{"formula": "Cu2CdGeSe3S", "sg": "Cm", "xc": "r2SCAN+rVV10", "net magnetization [Bohr magnetons per atom]": 0.00}
{"formula": "AlSi3C3NF", "sg": "P-3m1, #164", "xc": "r2SCAN+rVV10", "crystallographic density Dx [g/cm^3]": 3.11, "formation energy with respect to competing phases [meV per atom]": 151, "E_coh per atom [eV/atom]": 6.18}
{"formula": "Be2GaSi2N5", "sg": "Cc, #9", "case": "H_i", "xc": "r²SCAN", "H binding energy (one added atom) [eV]": -3.34, "change in cell volume induced by one extra hydrogen atom [Å³]": 2.5, "difference in total cell magnetic moment (with minus without one interstitial H atom) [Bohr magnetons]": 1}
{"formula": "Ru7Nb3O20", "sg": "P2/c, #13", "xc": "r²SCAN", "remark": "the magnetic order is undecided", "net magnetization [Bohr magnetons per atom]": 0.06}
{"formula": "Sr4PdO5", "sg": "I4/m", "xc": "r²SCAN", "crystallographic density Dx [g/cm^3]": 5.61, "formation energy with respect to competing phases [meV per atom]": 173, "E_coh per atom [eV/atom]": 4.94}
{"formula": "Hf16Ni31HgAl16", "sg": "I-43m", "xc": "r²SCAN", "cell volume per atom [Å³ per atom]": 14.0}
{"formula": "perovskite NdNiO3", "sg": "Pnma, #62", "xc": "r2SCAN+U", "cell volume per atom [Å³ per atom]": 11.2, "observed": "volume 11.02 Å³/atom (diffraction)"}
{"formula": "LiTa3Os4", "sg": "I4/mmm, #139", "case": "(314) slab", "xc": "r²SCAN", "vacuum work function [eV]": 4.08}